Calculated properties

Crystal  Symmetry  Method  ΔH$_f$ [eV atom⁻¹]  observed
HfRh  #221  r2SCAN meta-GGA  -0.89  formation enthalpy = -192 kJ/mol (give or take 0.023)